DFT results

[DD-PBE0] WMo3Se6Te2 (space group Pm), sulfur substituting for tellurium (next to 2 Mo and 1 W), 1-in-4 replacement: calculated widest gap near the Fermi level = 1.157 eV, calculated gap between filled and empty levels = 1.157 eV
[r²SCAN+SOC] Ga4Al2P3Sb3 (space group Cm), In substituting for Al (next to 2 P and 2 Sb), 1 in 6: calculated widest gap near the Fermi level = 0.728 eV, calculated gap between filled and empty levels = 0.728 eV
[r2SCAN meta-GGA] tetragonal SrTiO3 (space group I4/mcm), Ru substituting for Ti, 1 in 8 (remark: doubtful: the run may have ended in a false, metastable or unconverged electronic or spin state): calculated widest gap near the Fermi level = 0.851 eV, calculated gap between filled and empty levels = 0.000 eV [measured: undoped SrTiO3 (perovskite, I4/mcm): band gap = 3.26 eV (single crystal, 3 K, optical absorption)]
[RS-DDH] Cs2Li4AsSb (space group Pmm2), zinc substituting for lithium (next to 1 As, 3 Li and 2 Sb), 1-in-16 replacement (remark: doubtful): calculated widest gap near the Fermi level = 0.649 eV